Compound; Space group; System; Method; Remark; Calculated smallest direct gap [eV]; measured
zinc-blende aluminum phosphide; F-43m; external pressure of 1.5 GPa; HSE06; -; 4.369; AlP (cubic, F-43m) at ambient pressure: smallest direct gap 3.6 eV (4.2 K, at Γ point)
ordered In0.5Al0.5N; R-3m; biaxial ε∥ = +2%, (0001) plane; PBE0@PBE; -; 3.718; In0.5Al0.5N (alloy, wurtzite, P63mc): optical gap 2.56 eV (film, sputtered on sapphire, degenerate n-type 10^20-10^21 cm-3, Burstein-Moss shifted)
BeZnSeTe; P3m1; -1.5% biaxial strain in the (0001) plane; optB86b-vdW+U; -; 1.484; -
K2SrC2O6; R-3m; -; HSE06@PBE; -; 5.796; -
Al2AsSb; P-4m2; -; RPBE; -; 0.793; -
strontiofluorite (strontium fluoride); -; biaxial ε∥ = +1.5%, (110) plane; HSE06@PBE; -; 9.050; -
HfSiC2; R3m; -2% axial strain in the [0001] direction; rSCAN; -; 1.639; -
SrMg2Bi2; P-3m1; -; GW (G₀W₀@LDA); -; 1.075; -
zinc-blende cadmium telluride; F-43m; -; PBE; -; 0.575; band gap 1.5 eV (sphalerite, at Γ)
BAlN2; R-3m; -; PBEsol; -; 3.442; -
B2NP; P-4m2; -1% uniaxial strain along [001]; PBEsol; -; 0.254; -
rock-salt strontium selenide; Fm-3m; sheared by +2.25% between the [001] and [110] axes; HSE06@PBE; -; 3.666; unstrained SrSe (NaCl structure, Fm-3m): smallest direct gap 4.47 eV (2 K, at X)
B2NAs; P-4m2; -; HSE06; -; 0.783; -
KYS2; R-3m; external pressure of 2 GPa; PBEsol; -; 2.779; -
zinc-blende titanium carbide; F-43m; -; PBEsol; -; 0.351; -
ScGaN2; P3m1; +1% biaxial strain in the (0001) plane; r²SCAN; -; 2.395; -
BaMg2Sb2; P-3m1; -; PBEsol; -; 1.522; -
YBi2O4I; P4/mmm; -; HSE06@PBE; -; 2.856; -
KI (potassium iodide); Fm-3m; -; GW (G₀W₀@PBE); -; 6.052; band gap 6.3 eV (direct)
ordered Sn0.5Ge0.5S0.5Se0.5; R3m; biaxial ε∥ = +3%, (0001) plane; optB88-vdW; -; 0.407; -
wurtzite aluminum nitride; -; +1.2% axial strain in the [1-100] direction; PBE; -; 3.914; unstrained AlN (adamantine, P63mc): band gap 6.2 eV (300 K)
NaScSe2; R-3m; -; PBE; -; 1.924; -
ordered Si0.5Ge0.25Sn0.25; Pmm2; (001) biaxial strain, ε∥ = +2.25%, ε⊥ = 0; PBE0; doubtful: the step to a band edge, which was taken from another method's bands, may not hold here; 1.519; -
β-zirconium nitride chloride; -; external pressure of 1.5 GPa; optB88-vdW; -; 2.170; ZrNCl (R-3m) at ambient pressure: smallest direct gap 3.4 eV (at an unstated temperature, by optical absorption)